According to DFT (r2SCAN), PbMgF6 (space group R-3) has a cell volume per atom of 14 A^3/atom. As measured, PbMgF6 (R-3) has a volume of 13.88 Å³/atom (diffraction).

At the r²SCAN+rVV10 level, the (100) surface plane of Th2K2Se5 (space group Cmce, no. 64) shows an E_vac − E_VBM of 3.1 eV.

At the DFT (r2SCAN) level, CaBeO2 (space group I-42d) shows a net spin moment of 0.0 μB/atom.

At the DFT (r2SCAN) level, the (201) surface of Y8MnSc7O24 (space group P-1) shows a specific surface energy of 1.3 J/m^2.